First-principles data

At the DFT (r2SCAN) level, Mg2MnIr5B2 in P4/mbm shows a volume dependence of the magnetic moment, ∂ln m/∂ln V of 1.14 and a bulk modulus B of 221 GPa.
Experiment gives DyMn2 (Fd-3m) a bulk modulus of 63 GPa (powder, energy-dispersive XRD in diamond anvil cell). At the DFT (r2SCAN) level, cubic Laves phase DyMn2 (remark: 4f moments left out) shows a volume dependence of the magnetic moment, ∂ln m/∂ln V of 0.68 and a bulk modulus B of 56.1 GPa.
At the DFT (r2SCAN) level, La5Rh3Al2 in I213 shows a volume dependence of the magnetic moment, ∂ln m/∂ln V of 1.72 and a bulk modulus B of 68.0 GPa.
According to DFT (r2SCAN), Sc10RuZn3 in P63/mmc, #194 has a volume dependence of the magnetic moment, ∂ln m/∂ln V of 3.19 and a bulk modulus B of 70.4 GPa.
According to r2SCAN+U, CaCu3Cr4O12 in Im-3, #204 has a volume dependence of the magnetic moment, ∂ln m/∂ln V of 0.56 and a bulk modulus B of 224 GPa.
According to r2SCAN+U, calcium manganese diphosphate in P-1, #2 has a volume dependence of the magnetic moment, ∂ln m/∂ln V of 0.01 and a bulk modulus B of 63.0 GPa.
At the DFT (r2SCAN) level, Fe2Ni6Rh in C2/m, #12 shows a volume dependence of the magnetic moment, ∂ln m/∂ln V of 0.49 and a bulk modulus B of 214 GPa.
At the DFT (r2SCAN) level, CrFe in Cmme, #67 shows a volume dependence of the magnetic moment, ∂ln m/∂ln V of 1.18 and a bulk modulus B of 216 GPa.
According to DFT (r2SCAN), ScFeRh4Al2 in P4/mmm, #123 has a volume dependence of the magnetic moment, ∂ln m/∂ln V of 0.43 and a bulk modulus B of 196 GPa.
At the r2SCAN+U level, cubic perovskite rubidium trichloromanganate shows a volume dependence of the magnetic moment, ∂ln m/∂ln V of 0.12 and a bulk modulus B of 35.1 GPa.
At the DFT (r2SCAN) level, Mg2CrRh3 in Cmmm, #65 shows a volume dependence of the magnetic moment, ∂ln m/∂ln V of 0.96 and a bulk modulus B of 147 GPa.
According to r2SCAN+U, Cu6CoF12 in P-1 has a volume dependence of the magnetic moment, ∂ln m/∂ln V of 0.06 and a bulk modulus B of 75.3 GPa.